DFT results

| crystal | lab value | method | computed largest energy gap near the Fermi level [eV] | computed energy gap between occupied and unoccupied states [eV] |
|---|---|---|---|---|
| rhombohedral Bi2Te3 | band gap 0.15 eV (rhombohedral tetradymite, spectroscopy) | rVV10 | 0.258 | 0.258 |